{"compound": "TlCuBiCl₆", "space_group": "C2", "system": "neutral interstitial Cl (Clᵢ), 27-atom supercell", "method": "HSE06", "computed max. energy gap near EF [eV]": 1.858, "net μ_spin per cell [μ_B]": 2, "highest spin moment of any atom [μ_B]": 0.667}
{"compound": "CuPtBiS3", "space_group": "P212121", "method": "PBEsol", "computed max. energy gap near EF [eV]": 0.453, "computed energy separation between the highest filled and lowest empty states [eV]": 0.453}
{"compound": "Ba₄OBr₆", "space_group": "P6₃mc", "system": "Sr incorporated on the Ba sublattice (Sr_Ba) (10-fold site), 1 in every 16 substituted", "method": "HSE06", "computed max. energy gap near EF [eV]": 5.620, "computed energy separation between the highest filled and lowest empty states [eV]": 5.620}
{"compound": "antiperovskite Ca₃SnO", "space_group": "Pm3̄m", "system": "Ba incorporated on the Ca sublattice (Ba_Ca), 1 in every 21 substituted", "method": "HSE06", "computed max. energy gap near EF [eV]": 0.234, "computed energy separation between the highest filled and lowest empty states [eV]": 0.234}
{"compound": "Zr₂TiS₂Se₄", "space_group": "P3m1", "system": "neutral vacancy on the Se sublattice (V_Se) (site 2 of 4), 36-atom supercell", "method": "HSE06+D3(BJ)", "computed max. energy gap near EF [eV]": 0.286, "computed energy separation between the highest filled and lowest empty states [eV]": 0.000}
{"compound": "tetragonal strontium titanate", "system": "Si incorporated on the O sublattice (Si_O) (4-fold site), 1 in every 24 substituted", "experiment": "SrTiO3 (perovskite, I4/mcm): band gap 3.25 eV (single crystal, 8 K, time-gated photoluminescence)", "method": "HSE06", "computed max. energy gap near EF [eV]": 1.550, "computed energy separation between the highest filled and lowest empty states [eV]": 1.550, "net μ_spin per cell [μ_B]": 2, "highest spin moment of any atom [μ_B]": 0.663}
{"compound": "Sn₃Ge₄S₃Te₄", "space_group": "Cm", "system": "neutral vacancy on the Ge sublattice (V_Ge) (site 1 of 4), 42-atom supercell", "method": "HSE06", "computed max. energy gap near EF [eV]": 0.286, "computed energy separation between the highest filled and lowest empty states [eV]": 0.000}
{"compound": "Rb₂MnSe₂", "space_group": "Ibam", "system": "Co incorporated on the Mn sublattice (Co_Mn), 1 in every 6 substituted", "method": "PBEsol", "remark": "not the ground state; doubtful", "computed max. energy gap near EF [eV]": 0.440}
{"compound": "KNaMg₂P₂", "space_group": "P4mm", "system": "Te incorporated on the P sublattice (Te_P) (site 2 of 2), 1 in every 8 substituted", "method": "HSE06", "remark": "doubtful: the cells may be in different spin or electronic states, so their differences needn't come from the stated change", "computed max. energy gap near EF [eV]": 1.862}
{"compound": "CdIn₄P₄S", "space_group": "R3m", "system": "Al incorporated on the In sublattice (Al_In) (site 4 of 4), 1 in every 16 substituted", "method": "HISS", "computed max. energy gap near EF [eV]": 1.856, "computed energy separation between the highest filled and lowest empty states [eV]": 1.856}
{"compound": "Ge₂SeTe", "system": "Li incorporated on the Ge sublattice (Li_Ge) (3-fold site) in a sheet, 5.56% Li-doped", "method": "HSE06", "computed max. energy gap near EF [eV]": 1.041, "computed energy separation between the highest filled and lowest empty states [eV]": 0.000}
{"compound": "cubic zinc peroxide", "system": "P incorporated on the O sublattice (P_O), 1 in every 32 substituted", "experiment": "ZnO2 (Pa-3): band gap 4.6 eV (nanostructure, optical absorption)", "method": "PBEsol", "computed max. energy gap near EF [eV]": 1.595, "computed energy separation between the highest filled and lowest empty states [eV]": 0.000}
{"compound": "Ge₅S₂Se₂Te", "space_group": "R3m", "method": "PBEsol0+SOC", "computed max. energy gap near EF [eV]": 0.830, "computed energy separation between the highest filled and lowest empty states [eV]": 0.830}
{"compound": "Ag2In2S3Te", "space_group": "C2", "system": "As substituting for Te, 20% As", "method": "HSE06", "computed max. energy gap near EF [eV]": 0.719, "computed energy separation between the highest filled and lowest empty states [eV]": 0.719, "net μ_spin per cell [μ_B]": 1, "highest spin moment of any atom [μ_B]": 0.379}
{"compound": "Hf₂SnS₄Se₂", "space_group": "P3m1", "method": "MN15", "computed max. energy gap near EF [eV]": 2.697, "computed energy separation between the highest filled and lowest empty states [eV]": 2.697}
{"compound": "Ca₂NbN₃", "space_group": "Cmc2₁", "system": "C incorporated on the N sublattice (C_N) (5-fold site), 16.7% C-doped", "method": "PBEsol", "computed max. energy gap near EF [eV]": 1.795, "computed energy separation between the highest filled and lowest empty states [eV]": 0.000}
{"compound": "yttrium fluoroselenide", "space_group": "P6₃/mmc", "system": "As incorporated on the Se sublattice (As_Se), 1 in every 8 substituted", "method": "HSE06", "remark": "doubtful: the cells may be in different spin or electronic states, so their differences needn't come from the stated change", "computed max. energy gap near EF [eV]": 1.432}
{"compound": "pyrochlore calcium pyroantimonate", "system": "neutral vacancy on the O sublattice (V_O) (next to 2 Sb), 44-atom supercell", "experiment": "undoped Ca2Sb2O7 (weberite, Imma): band gap 3.9 eV", "method": "TM", "computed max. energy gap near EF [eV]": 0.655, "computed energy separation between the highest filled and lowest empty states [eV]": 0.655}
{"compound": "Pb₇SSe₅Te", "space_group": "Cm", "method": "r2SCANh", "computed max. energy gap near EF [eV]": 1.003, "computed energy separation between the highest filled and lowest empty states [eV]": 1.003}
{"compound": "SrV₄O₁₀", "space_group": "P1̄", "method": "B3PW91", "remark": "doubtful", "computed max. energy gap near EF [eV]": 2.253}
{"compound": "La2FeSnO6", "space_group": "R-3", "system": "Zr substituting for La, 1 in 6", "method": "HSE12s", "remark": "not the ground state; doubtful", "computed max. energy gap near EF [eV]": 2.754}
{"compound": "Rb₂OsO₂F₄", "space_group": "C2/m", "system": "S incorporated on the O sublattice (S_O), 1 in every 8 substituted", "method": "PBE0", "computed max. energy gap near EF [eV]": 3.245, "computed energy separation between the highest filled and lowest empty states [eV]": 3.245}
{"compound": "W₂SSeTe₂", "space_group": "P3m1", "method": "GW (G0W0 from r2SCAN)", "computed max. energy gap near EF [eV]": 0.709, "computed energy separation between the highest filled and lowest empty states [eV]": 0.709}
{"compound": "Zn₂SnSe₄", "space_group": "I4̄2m", "system": "Ti incorporated on the Sn sublattice (Ti_Sn), 1 in every 5 substituted", "method": "r2SCAN0", "computed max. energy gap near EF [eV]": 3.295, "computed energy separation between the highest filled and lowest empty states [eV]": 3.295}
{"compound": "kyanite (Al₂SiO₅)", "system": "Li incorporated on the Si sublattice (Li_Si) (site 2 of 2), 1 in every 8 substituted", "experiment": "undoped Al2SiO5 (kyanite, P-1): band gap 9.4 eV (300 K, normal-incidence specular reflectance)", "method": "r2SCAN+D4", "remark": "doubtful: the cell isn't fully relaxed", "computed max. energy gap near EF [eV]": 5.281, "computed energy separation between the highest filled and lowest empty states [eV]": 0.366}
{"compound": "2H-ScCuO2", "space_group": "P63/mmc", "experiment": "ScCuO2 (phase not stated): optical gap 3.3 eV", "method": "HISS", "computed max. energy gap near EF [eV]": 4.334, "computed energy separation between the highest filled and lowest empty states [eV]": 4.334}
{"compound": "HfCrRuAl", "space_group": "F4̄3m", "system": "Ti incorporated on the Cr sublattice (Ti_Cr), 1 in every 8 substituted", "method": "HSE06", "computed max. energy gap near EF [eV]": 0.273, "computed energy separation between the highest filled and lowest empty states [eV]": 0.273, "net μ_spin per cell [μ_B]": 22, "highest spin moment of any atom [μ_B]": 3.464}
{"compound": "beta-lithium phosphate", "experiment": "Li3PO4 (γ, Pnma): band gap 8.0 eV (single crystal)", "method": "HSE06", "computed max. energy gap near EF [eV]": 8.025, "computed energy separation between the highest filled and lowest empty states [eV]": 8.025}
{"compound": "SnGe₃SeTe₃", "space_group": "Cm", "system": "neutral Te antisite on the Se site (Te_Se), 48-atom supercell", "method": "HSE06", "computed max. energy gap near EF [eV]": 0.443, "computed energy separation between the highest filled and lowest empty states [eV]": 0.443}
{"compound": "Gd2O3", "space_group": "Ia-3", "system": "Hf substituting for Gd (site 1 of 2), 1 in 16", "experiment": "undoped Gd2O3 (cubic, Ia-3): band gap 5.4 eV", "method": "r2SCAN", "computed max. energy gap near EF [eV]": 3.631, "computed energy separation between the highest filled and lowest empty states [eV]": 0.000}
{"compound": "SrCa2PbTe4", "space_group": "P2/m", "system": "Bi substituting for Te (next to 3 Ca, 1 Pb and 2 Sr), 1 in 16", "method": "PBEsol", "computed max. energy gap near EF [eV]": 1.468, "computed energy separation between the highest filled and lowest empty states [eV]": 0.000}
{"compound": "Ga₃AlPAs₃", "space_group": "Pmm2", "method": "HSE06", "computed max. energy gap near EF [eV]": 1.911, "computed energy separation between the highest filled and lowest empty states [eV]": 1.911}